compound, space group, case, observed, theory, remark, formation energy [eV/atom]
NaAgIn2Se4, I-4, 1 + 1 superlattice, -, MS2, doubtful: it includes the strain energy of another functional's geometry, -0.6
lithium titanium sulfide Li4TiS4, I-42m, -, -, DFT-r2SCAN, doubtful: it includes the strain energy of another functional's geometry, -1.5
Co2FeSi, Fm-3m, -, "formation enthalpy = -154 kJ/mol (powder, 298 K, high-temperature direct synthesis calorimetry)", DFT-r2SCAN, doubtful: it includes the strain energy of another functional's geometry, -0.4
Cs2CdPbF6, R-3m, 2 + 2 superlattice, -, PET-MAD-S 1.6 (machine-learned potential), -, -2.7
orthorhombic NiGe, -, -, -, MACE-MPA-0 (machine-learned potential), -, -0.3
TiAlW4 intermetallic, Cmmm, 1 + 1 superlattice, -, PET-OMat-S (machine-learned potential), -, 0.0
La3Pb intermetallic, Pm-3m, -, -, DFT-r2SCAN, -, -0.5
GeSb2Te4, -, sheet, -, TPSS, doubtful: it includes the strain energy of another functional's geometry, -0.1
ordered Mo0.5W0.5N, P3m1, 2 + 2 superlattice, -, DFT-PBEsol, -, -0.5
VCrMo2N4, P-3m1, 2 + 2 superlattice, -, DFT-PBEsol, doubtful, -1.0
RbYF4, R-3m, -, -, DFT (LDA), -, -4.1
TiSi2C3, P6_3mc, -, -, DFT (LDA), -, -0.1
InAl2PAs2, Imm2, -, -, DFT-PBE, -, -0.4
Sc4AlInN6, Pmmm, 1 + 1 superlattice, -, TPSS, doubtful: it includes the strain energy of another functional's geometry, -1.4
ThCr2Si2-type SrCo2P2, -, -, -, TPSS, doubtful: it includes the strain energy of another functional's geometry, -0.8
bismuth scandium oxide BiScO3, R3c, -, -, DFT-PBE, doubtful: it includes the strain energy of another functional's geometry, -2.3
manganese cobalt silicide MnCoSi, P6_3/mmc, -, -, RPBE, doubtful: it includes the strain energy of another functional's geometry, -0.3
Hf2MoWN4, P-6m2, 2 + 2 superlattice, -, DFT-PBE, -, -0.8
TaNbAsP, Imm2, 1 + 1 superlattice, -, SevenNet-0 (machine-learned potential), -, -0.7
magnesium rubidium silver fluoride Mg2RbAgF6, P4/mmm, 1 + 1 superlattice, -, DFT-PBE, -, -2.9
Mo4NiPtAg2 intermetallic, Pmm2, 2 + 2 superlattice, -, DFT-PBE, -, 0.2
ThBi3, Pm-3m, -, -, DFT-PBEsol, -, -0.4
ZnCdHg4S2Te4, P3m1, 1 + 1 superlattice, -, DFT-PBE, -, -0.3
lithium silver antimonide Li2AgSb, F-43m, -, -, DFT-r2SCAN, -, -0.5
FeCoNi, P3m1, -, -, DFT-PBE, -, 0.0
WMoP2Sb2, Cm, -, -, MACE-MPA-0 (machine-learned potential), -, -0.1
BaSrZrSnO6, Pmm2, 2 + 2 superlattice, -, DFT-PBE, -, -2.7
ordered Hf0.5Zr0.5N, P-6m2, -, -, DFT-PBE, -, -1.7
NiPtFe2 intermetallic, P4/mmm, 1 + 1 superlattice, -, MS2, -, -0.2
PtSSe, -, atomically thin sheet, -, PET-OMat-S (machine-learned potential), doubtful: it includes the strain energy of another functional's geometry, -0.4
PrSbTe, P4/nmm, -, -, PET-OMat-S (machine-learned potential), -, -1.2
Li2CuHgSb2, P3m1, 2 + 2 superlattice, -, DFT-PBEsol, -, -0.3